Simulation summary

We ran PET-OMAD-S (machine-learned potential) on Ba3SiS4O (space group R3m) (at 1.5 GPa) and found that its volume is 26.3 Å3/atom.

We ran GGA-PBEsol on Mn3Fe2Pd (space group P3m1) (remark: not the ground state; doubtful) and found that its volume is 11.1 Å3/atom.

We ran MACE-MPA-0 (machine-learned potential) on alpha-B2O3 (started as P31) and found that its volume is 10.2 Å3/atom. In the lab, B2O3 (P3121) shows a volume of 9.05 Å³/atom (diffraction).

We ran rev-vdW-DF2 on TaOBr2I (space group C2/m) and found that its volume is 27.6 Å3/atom.

We ran LDA on RhCoAl2 (space group Fm-3m) and found that its volume is 12.0 Å3/atom.

When Cu4P3S4 (space group P-1) (-1.6% biaxial strain in the (001) plane) is calculated with GGA-PBEsol, the volume is 17.3 Å3/atom.

When Zr3PtS8 (space group P-3m1) is calculated with r2SCAN+D3(BJ) (remark: doubtful), the volume is 21.6 Å3/atom.

When Ag3Cd2BiO6 (space group C2/m) is calculated with HSE, the volume is 15.8 Å3/atom.

When PdIn3Bi3 (space group I4mm) is calculated with r²SCAN, the volume is 26.5 Å3/atom.

When MoSe2 (space group P21/m) is calculated with rev-vdW-DF2, the volume is 21.3 Å3/atom.

We ran HSE on MgCd2Te3 (space group Cc) and found that its volume is 34.8 Å3/atom.

We ran GGA-PBEsol on In4AsSb3 (space group Pmm2) and found that its volume is 33.0 Å3/atom.